{"formula": "Mg2CdZn3O6", "sg": "P3m1", "case": "-1.6% biaxial strain in the (10-10) plane", "xc": "LDA", "V/N [Å^3/atom]": 10}
{"formula": "CsRbPb2STe2", "sg": "Cm, #8", "xc": "vdW-DF3-opt2", "V/N [Å^3/atom]": 42}
{"formula": "ordered In0.25Al0.75N", "sg": "Amm2, #38", "xc": "BEEF-vdW", "V/N [Å^3/atom]": 12}
{"formula": "Ga4N3As", "sg": "P3m1, #156", "case": "uniaxial strain ∥ [1-100]: +1.5%", "xc": "PET-MAD-S 1.6 (machine-learned potential)", "V/N [Å^3/atom]": 14}
{"formula": "MgTiAuCu", "sg": "F-43m, #216", "xc": "r2SCAN+SOC", "V/N [Å^3/atom]": 16}
{"formula": "Y6SnSiC2", "sg": "Fm-3m, #225", "xc": "r2SCAN+SOC", "V/N [Å^3/atom]": 23}
{"formula": "CsKPdC2", "sg": "P3m1, #156", "xc": "r2SCAN", "V/N [Å^3/atom]": 27}
{"formula": "MoSi2-type Ti2Pd", "xc": "LDA", "V/N [Å^3/atom]": 15, "lab value": "volume = 16.00 Å³/atom (diffraction)"}
{"formula": "In2SnPb", "sg": "F222, #22", "xc": "r2SCAN", "V/N [Å^3/atom]": 28}
{"formula": "Ba3In4O9", "sg": "R3, #146", "xc": "MACE-MPA-0+D3(BJ) (machine-learned potential)", "V/N [Å^3/atom]": 16}
{"formula": "Cd2BeS2Te", "sg": "P3m1", "xc": "vdW-DF-cx", "V/N [Å^3/atom]": 24}
{"formula": "Sr4BaS5", "sg": "I4/mmm", "xc": "AM05", "V/N [Å^3/atom]": 28}
{"formula": "GaAl2PAs2", "sg": "Imm2, #44", "xc": "r2SCAN", "V/N [Å^3/atom]": 22}
{"formula": "Ag4CuAu3P4", "sg": "I-42m, #121", "xc": "HISS", "V/N [Å^3/atom]": 17}
{"formula": "ZrNb2N", "sg": "P4/nmm, #129", "xc": "PBEsol", "V/N [Å^3/atom]": 15}
{"formula": "B5N4P", "sg": "I-4, #82", "xc": "PBEsol", "V/N [Å^3/atom]": 7}